DFT results

## Li₂PbGeS₄ [I4̄2m], uniaxial strain ∥ [001]: -1.2%
PET-OMAD-S (machine-learned potential) results
strain energy per atom: 0.311 meV/atom
axial stress under uniaxial loading (tensile positive): -0.404 GPa

## intermetallic ReAlSn [I4mm]
DFT-PBEsol results
remark: without LO-TO splitting
highest Γ-point phonon frequency: 357 cm⁻¹

## zinc telluride (ZnTe) [R3m]
DFT-PBEsol results
remark: without LO-TO splitting
highest Γ-point phonon frequency: 200 cm⁻¹
experiment: ZnTe (zinc blende, F-43m): highest zone-centre phonon = 177 cm⁻¹ (single crystal, 300 K, off-resonance Raman)

## LaCu4Pd [F-43m]
revTPSS results
DOS near EF (about ±0.2 eV): 0.547 states/eV per atom

## MgZnO2 [R3m], +3.6% biaxial strain in the (10-10) plane, other dimensions held
PBEsol+D3 results
calculated band gap: 1.38 eV
experiment: MgZnO2 (alloy, P63mc): band gap = 4.5 eV (film)

## SrZrTeO₆ [P312]
DFT-r2SCAN results
CBM effective mass: 0.58 m₀

## CsScCdCl6 [P312]
PET-MAD-S 1.6 (machine-learned potential) results
lowest zone-centre optic mode frequency (negative when imaginary): 48.45 cm⁻¹

## intermetallic Ti₂PdCu [P4/mmm], lattice parameters set to Sc₂PdCu values
MGGAC results
DOS near EF (about ±0.2 eV): 1.039 states/eV per atom
average band velocity magnitude at EF: 2.848 10⁵ m/s
degree of spin polarisation around EF: 25.15 %
highest spin moment of any atom: 0.844 Bohr magnetons

## yttrium zinc antimonide (YZn₆Sb) [P4/mmm]
DFT-HSE06 results
formation energy from the elements: -0.01 eV atom⁻¹

## PdInBi [P63mc]
DFT-HSE06 results
formation energy from the elements: -0.34 eV atom⁻¹

## Ta₅As₂P₃ [P6̄m2]
DFT-r2SCAN results
remark: doubtful
phonon-limited in-plane resistivity ρab at 300 K: 32.67 μΩ·cm
phonon-limited electrical resistivity ρc at 300 K: 14.87 μΩ·cm
electron-phonon coupling strength λ: 0.078
mean free path of electrons at 300 K: 24.51 nm

## Ga3AlAs4 [Amm2]
DFT-r2SCAN results
unit-cell parameter a: 4.011 Å
b lattice parameter: 8.020 Å
c lattice constant: 11.33 Å
calculated density: 4.881 g cm⁻³
mean nearest-neighbour distance: 2.454 Å

## magnesium lead tin selenide (Mg₂PbSnSe₄) [P2/m], lattice parameters set to Mg₂PbSnS₄ values
DFT-HSE06 results
calculated Eg^dir: 0.534 eV

## potassium lead tin antimonide (K₂PbSnSb₂) [P3m1]
DFT-PBEsol results
bulk modulus K: 22 GPa

## intermetallic La₃In₂Ga [P3̄m1], +1.5% strain along the [112̄0] axis, no transverse cell relaxation
DFT-HSE06 results
lowest zone-centre optic mode frequency (negative when imaginary): 61.76 cm⁻¹

## tantalum niobium tungsten carbide (Ta₂NbW₃C₄) [Pm]
DFT-PBEsol results
average bond length from Nb to its 3 closest atoms: 2.163 Å
average bond length from W to its 3 closest atoms: 2.117 Å